Calculated properties

r2SCAN predicts that thiospinel CoRh2S4 [Fd-3m] has a compression modulus of 106 GPa. r2SCAN gives PrCuGa2 [Cmcm] a density of 7.26 g/cm^3, an E_hull (compound itself excluded from the hull) of 9 meV/atom and a density of states at the Fermi level of 0.51 per eV per atom. r²SCAN (on a learned potential's structures, which DFT didn't relax again where its forces were small, with any size correction from that potential's own relaxations) gives In4Sb2O9 [Pbam] (ion: Cu, by: interstitial, directions: 1) a migration energy E_m of Cu_i along the easiest route of 0.57 eV. r2SCAN predicts that Bi3O3S [R-3] has a V/N of 20 Å^3/atom. optB86b-vdW predicts that GePbS2 [Pmc21] has a net magnetization of 0.0 μB per atom. r2SCAN predicts that a neutral N vacancy in Zr8Sn4CN3 [P-3m1] has a vacancy-induced change in total magnetic moment of 0.00 μB. r²SCAN+rVV10 gives KNdTe4 [P4/nbm] (remark: 4f levels left out) a calculated energy gap of 0.4 eV. r2SCAN predicts that AgNa3Se2 [Ibam] has an ε_elec from r2SCAN of 4.59. HSE06 without dispersion (on r²SCAN+rVV10's structures) predicts that Ge3O9Sb2 [P63/m] (scheme: MBD-FI, parts: layers) has a HSE06 exfoliation energy without dispersion correction of 15.1 meV/Å^2. rev-vdW-DF2 predicts that KAg [R-3m] has a V/N of 40 Å^3/atom. HSE06 predicts that Cu2S2Sr [P-3m1] (elements: metals) has an E_form of the lowest-energy stoichiometric antisite pair of 1.36 eV. r²SCAN+rVV10 predicts that an AuLa4Te3(310) slab [Pm-3m] has a surface energy of 0.8 J m⁻². In the lab, Ca3N2 (Ia-3) shows a band gap of 1.55 eV (α, anti-bixbyite). r2SCAN gives Ca3N2 [Ia-3] a calculated energy gap of 1.5 eV. r2SCAN predicts that NdRhZn [Pnma] (remark: 4f levels left out) has a calculated energy gap of 0.0 eV. r2SCAN gives AsCuGeSe [Pca21] a net magnetization of 0.0 μB per atom. r2SCAN predicts that an Ag3Te3Y(10-11) slab [R-3] has a surface energy of 0.3 J m⁻². the study of a defect (r²SCAN+rVV10, along one configuration coordinate) predicts that As_{S} in Ag2S3 [Fdd2] has a defect luminescence FWHM at 300 K of 0.22 eV and a Huang-Rhys factor of the defect of 6.1. In experiments on Ba8O22V7 (R-3m), the volume is 14.90 Å³/atom (diffraction). r²SCAN+U predicts that Ba8O22V7 [C2/m] has a V/N of 15 Å^3/atom. r2SCAN predicts that a Nb7W(114) slab [I4/mmm] has a r2SCAN energy change on adsorption of H2O without dissociation of -0.72 eV. HSE06+D3 gives As4CdGa4S [R3m] a formation enthalpy of -0.5 eV/atom. r2SCAN gives a N2OZr2(20-1) slab [C2/m] an ionization potential of 6.1 eV. a hydrogen-like model (on r²SCAN+rVV10's band mass) predicts that P_{S} in NaNbS2 [P63/mmc] (remark: a hydrogen-like estimate) has an ionization energy of the deepest defect level, measured from the nearer band edge of 0.07 eV and a depth of the impurity acceptor level above the top of the valence band of 0.07 eV. r2SCAN predicts that Ga2LiPt [Fm-3m] has a density of 9.98 g/cm^3, an E_hull (compound itself excluded from the hull) of 14 meV/atom, an energy of cohesion of 3.89 eV/atom and a density of states at the Fermi level of 0.21 per eV per atom. When Cu3NbS4 (P-43m) is measured, the volume is 20.80 Å³/atom (294 K, diffraction). HSE06 predicts that sulvanite-type copper niobium sulfide [P-43m] has a V/N of 22 Å^3/atom. r²SCAN+rVV10 predicts that CsF3OV [Pbam] has a formation enthalpy of -3.1 eV/atom. r2SCAN gives Cu3PdZr4 [Pmm2] a formation enthalpy of -0.3 eV/atom. Experimentally, GeTe (R3m) has an optical gap of 0.8 eV (crystalline, approximate absorption edge, probably Burstein-shifted above the true gap). HSE06 predicts that alpha-germanium monotelluride has a calculated energy gap of 0.8 eV. r2SCAN gives neutral Vac_{O} in IrO4Y [P21/c] a vacancy-induced change in total magnetic moment of 1.86 μB. r2SCAN gives AsS4Sc5 [C2/m] a compression modulus of 102 GPa. r²SCAN+rVV10 predicts that Hg2SeTe [R3m] has a formation enthalpy of -0.2 eV/atom. In experiments on TiSnO3 (R-3), the band gap is 1.82 eV (powder, diffuse reflectance). HSE06 gives ilmenite-type TiSnO3 [R-3] a calculated energy gap of 1.9 eV. HSE06 gives KScTe3Zn [Cmcm] a net magnetization of 0.0 μB per atom.